{"compound": "KMgPCl6", "space_group": "P312", "system": "(10-10) biaxial strain, ε = +2.4%", "method": "r2SCAN+D4", "calculated minimum direct energy gap [eV]": 3.500}
{"compound": "magnesium zinc oxide (Mg3ZnO4)", "space_group": "Pmmm", "system": "uniaxially strained by -3% along [010]", "method": "HSE06", "calculated minimum direct energy gap [eV]": 5.582}
{"compound": "CsSrH2F", "space_group": "P4/mmm", "system": "+3% biaxial strain in the (001) plane", "method": "OFR2", "calculated minimum direct energy gap [eV]": 2.969}
{"compound": "barium magnesium sulfide (Ba2MgS3)", "space_group": "P-3m1", "method": "TASK", "calculated minimum direct energy gap [eV]": 3.780}
{"compound": "Ga3Al2BAs6", "space_group": "P3m1", "system": "(0001) biaxial strain, ε = +1.6%", "method": "CAM-B3LYP", "calculated minimum direct energy gap [eV]": 3.168, "elastic strain energy [meV per atom]": 6.348, "average of the two in-plane principal stresses (tension taken as positive) [GPa]": 2.902}
{"compound": "Cs2SeF2Cl4", "space_group": "I4/mmm", "system": "uniaxially strained by +1.5% along [110]", "method": "r²SCAN", "calculated minimum direct energy gap [eV]": 3.060}
{"compound": "zinc mercury telluride (Zn3Hg2Te5)", "space_group": "R3m", "system": "in the Cd3Hg2Te5 lattice", "method": "r²SCAN", "calculated minimum direct energy gap [eV]": 0.149}
{"compound": "InNbO4", "space_group": "Cmcm", "method": "HSE06", "calculated minimum direct energy gap [eV]": 5.277}
{"compound": "Sr2TiZrO6", "space_group": "C2/m", "method": "HISS", "calculated minimum direct energy gap [eV]": 5.055, "Voigt–Reuss–Hill shear modulus [GPa]": 73.43, "aggregate Young's modulus Y (VRH) [GPa]": 194.7, "Poisson's ratio νH in the Hill approximation": 0.326, "longitudinal sound velocity vl (polycrystalline) [km s⁻¹]": 7.272, "S-wave velocity of the polycrystalline material [km s⁻¹]": 3.697}
{"compound": "cubic CsCdCl3", "space_group": "Pm-3m", "system": "+3% biaxial strain in the (001) plane", "experimental value": "unstrained CsCdCl3 (P63/mmc): optical gap = 4.75 eV (optical absorption)", "method": "PBEsol+D3", "calculated minimum direct energy gap [eV]": 2.163}
{"compound": "magnesium selenide", "space_group": "R3m", "experimental value": "MgSe (zinc blende, F-43m): band gap = 4.05 eV (300 K)", "method": "PBEsol+D3", "calculated minimum direct energy gap [eV]": 2.691}
{"compound": "strontium orthogermanate", "space_group": "I4/mmm", "system": "(001) biaxial strain, ε = +2%", "method": "PBEsol", "calculated minimum direct energy gap [eV]": 3.116}
{"compound": "Sc2ZnTiO6", "space_group": "R-3", "method": "HSE06", "calculated minimum direct energy gap [eV]": 4.803, "hole conductivity effective mass (directional harmonic mean) [m_e]": 1.073, "Voigt–Reuss–Hill shear modulus [GPa]": 73.56, "aggregate Young's modulus Y (VRH) [GPa]": 191.0, "second-order elastic constant C11 [GPa]": 294.2, "second-order elastic constant C12 [GPa]": 147.1}
{"compound": "SrLaPSe", "space_group": "R3m", "system": "(0001) biaxial strain, ε = +1.6%", "method": "r²SCAN", "calculated minimum direct energy gap [eV]": 1.629}
{"compound": "SnSi3", "space_group": "Pmmn", "method": "evGW0@r2SCAN", "calculated minimum direct energy gap [eV]": 0.975}
{"compound": "antiperovskite Ca3NBi", "space_group": "Pm-3m", "method": "B3LYP", "calculated minimum direct energy gap [eV]": 1.595}
{"compound": "sodium gallium arsenide (NaGaAs)", "space_group": "C2/m", "system": "(001) biaxial strain, ε = -2%", "method": "HSE06", "calculated minimum direct energy gap [eV]": 1.126, "elastic strain energy [meV per atom]": 4.683, "average of the two in-plane principal stresses (tension taken as positive) [GPa]": -1.653}
{"compound": "copper indium telluride", "space_group": "I-42d", "system": "biaxially strained by -1.5% in the (110) plane, cell otherwise fixed", "experimental value": "unstrained CuInTe2 (I-42d): band gap = 1.06 eV", "method": "HSE06", "calculated minimum direct energy gap [eV]": 1.091, "elastic strain energy [meV per atom]": 4.923, "average of the two in-plane principal stresses (tension taken as positive) [GPa]": -1.769}
{"compound": "Mg2Hg2Se3Te", "space_group": "R3m", "system": "in the Cd2Hg2Se3Te lattice", "method": "HSE06", "calculated minimum direct energy gap [eV]": 0.765}
{"compound": "B2NP", "space_group": "R3m", "method": "LDA", "calculated minimum direct energy gap [eV]": 1.456}
{"compound": "BCT-zinc oxide", "experimental value": "ZnO (P63mc): band gap = 3.34 eV", "method": "SOGGA", "calculated minimum direct energy gap [eV]": 0.642}
{"compound": "magnesium zinc selenide (MgZn4Se5)", "space_group": "I-4m2", "method": "HSE06", "calculated minimum direct energy gap [eV]": 2.532}
{"compound": "AgCd2AlTe4", "space_group": "I-42m", "system": "at 1.5 GPa", "method": "HSE06", "calculated minimum direct energy gap [eV]": 1.882}
{"compound": "TeSO6", "space_group": "R-3", "system": "in the TeSeO6 lattice", "method": "evGW0@r2SCAN", "calculated minimum direct energy gap [eV]": 2.498}